Mn3Co2O5 in R-3m, -1.5% biaxial strain in the (11-20) plane by PBE -> atomic volume 10.1 A^3/atom
HfZrWC in P-6m2, hexagonal, -1% strain applied along the [0001] axis by PBEsol -> atomic volume 15.9 A^3/atom
ZrCu in P4/nmm, tetragonal by EAM (force field) -> atomic volume 16.5 A^3/atom
barium calcium tungstate in I4/m, tetragonal, (110) biaxial strain, ε = -4.5% by vdW-DF -> atomic volume 14.8 A^3/atom [observed: unstrained Ba2CaWO6 (I4/m): volume 14.81 Å³/atom (diffraction)]
InGaNAs in R3m, -1.2% biaxial strain in the (0001) plane by PBE -> atomic volume 19.5 A^3/atom
RuCoPtSi6 in Imm2 by PBE -> atomic volume 14.7 A^3/atom
ordered Ga₀.₇₅Al₀.₂₅N in P3m1, trigonal by PET-OMat-S (machine-learned potential) -> atomic volume 11.5 A^3/atom
In₈N₇As in Cm, monoclinic by PBE -> atomic volume 17.4 A^3/atom
Al₂GaN₂As in P3m1, trigonal by PBEsol -> atomic volume 13.7 A^3/atom
beta-tin silicon by PET-MAD-S 1.6 (machine-learned potential) -> atomic volume 15.2 A^3/atom [observed: Si (Fd-3m): volume 20.02 Å³/atom (diffraction)]
ordered Mg₀.₂₅Zn₀.₇₅O in Amm2, orthorhombic, (010) biaxial strain, ε = -2.4% by PET-MAD-S 1.6 (machine-learned potential) -> atomic volume 12.0 A^3/atom
ZnO in F-43m, -1.5% biaxial strain in the (111) plane by PBEsol -> atomic volume 11.6 A^3/atom [observed: unstrained ZnO (P63mc): volume 11.90 Å³/atom (293 K, diffraction)]